- InGaO2, sheet: DFT (PBEsol) (remark: doubtful) electron affinity 5.49 eV
- PdCoGe4 [R-3m], at 10 GPa: PET-MAD-S 1.6 (machine-learned potential) volume 15.0 Å³/atom
- Ag2CuSn [Pmn21, no. 31], +1.6% biaxial strain in the (100) plane: DFT (PBEsol) lattice constant a 4.520 Å, lattice constant b 5.056 Å, lattice constant c 5.952 Å, density 9.719 g/cm³, mean distance to the nearest neighbour 2.800 Å, shortest distance from Cu to its first shell of neighbours 2.791 Å
- orthorhombic platinum silicide [Pnma, no. 62]: DFT (PBEsol) bulk modulus 197 GPa
- SnSi2 [C2/m, no. 12]: DFT (PBE) density of states within about 0.4 eV of the Fermi level 0.150 states/eV per atom
- Mg3ZnO4 [Pm-3m, no. 221]: DFT (PBE) volume 9.8 Å³/atom
- Li3Ag3Sn2 [R3m, no. 160], +1% uniaxial strain along [1-100], other dimensions held: DFT (r2SCAN) mean distance to the nearest neighbour 2.824 Å, shortest distance from Sn to its first shell of neighbours 2.804 Å, longest distance from Sn to its first shell of neighbours 3.313 Å
- PtIrNi2Si4 [Pm]: DFT (PBEsol) density of states within about 0.2 eV of the Fermi level 0.244 states/eV per atom
- NaBaSnBiO6 [F-43m, no. 216]: DFT (PBE) volume 14.7 Å³/atom
- orthorhombic ruthenium sesquisilicide: PBE0@PBE computed smallest direct gap 1.717 eV [measured: band gap 1.08 eV (orthorhombic, single crystal, from intrinsic-region resistivity, electrical resistivity)]
- Mg5Zn2O7 [C2/m, no. 12]: optB86b-vdW (remark: doubtful: it includes the strain energy of another functional's geometry) formation energy -2.56 eV/atom
- TiCo [Pm-3m, no. 221]: EAM (force field) (remark: not the ground state) shear modulus (Hill average) 29.99 GPa, Young's modulus (Hill average) 83.49 GPa, elastic constant C11 132.6 GPa, elastic constant C12 127.3 GPa, elastic constant C44 87.65 GPa [measured: shear modulus 54 GPa, Young's modulus 143 GPa, C11 203 GPa (rectangular parallelepiped resonance), C12 129 GPa (rectangular parallelepiped resonance), C44 68 GPa (rectangular parallelepiped resonance)]
- Sc5AlN6 [C2/m]: SevenNet-l3i5 (machine-learned potential) volume 11.1 Å³/atom
- Ga2AlAs3 [Imm2, no. 44], -0.8% uniaxial strain along [010]: GFN1-xTB (tight binding) energy relative to the unstrained cell 0.371 meV/atom, uniaxial stress, positive in tension -0.659 GPa
- CdHg2Te3 [C2, no. 5], +1.5% uniaxial strain along [100], other dimensions held: HSE06@PBE computed band gap 0.83 eV
- HfVN2 [P-6m2, no. 187]: PET-OMat-S (machine-learned potential) bulk modulus 287 GPa
- FeCo7 [Cmm2, no. 35], +2% uniaxial strain along [010]: MACE-MPA-0 (machine-learned potential) energy relative to the unstrained cell 4.059 meV/atom, uniaxial stress, positive in tension 5.803 GPa
- AlB2N3 [Cm, no. 8], +2% uniaxial strain along [001], other dimensions held: HSE06@PBE computed smallest direct gap 4.592 eV
- Zn2SSe [R3m, no. 160]: DFT (LDA) elastic constant C33 141.3 GPa, elastic constant C44 29.31 GPa, Poisson's ratio (Hill average) 0.311, longitudinal speed of sound in a polycrystal 4.973 km/s, transverse speed of sound in a polycrystal 2.604 km/s, elastic Debye temperature 318.7 K
- NbZrS2Te2, sheet, +2.4% biaxial strain in its plane: DFT (LDA) density of states within about 0.2 eV of the Fermi level 0.632 states/eV per atom
- HfZrV2Si4 [Pmm2, no. 25]: MACE-MPA-0 (machine-learned potential) formation energy -0.43 eV/atom
- Nb2VN3 [Immm]: MACE-MPA-0 (machine-learned potential) formation energy -0.93 eV/atom
- NaNbSe2 [P63/mmc, no. 194], +1.2% biaxial strain in the (0001) plane: DFT (PBE) computed band gap 0.50 eV
- Mo2TeS3 [Cm, no. 8], +2% uniaxial strain along [001]: PBE+D3(BJ) volume 19.2 Å³/atom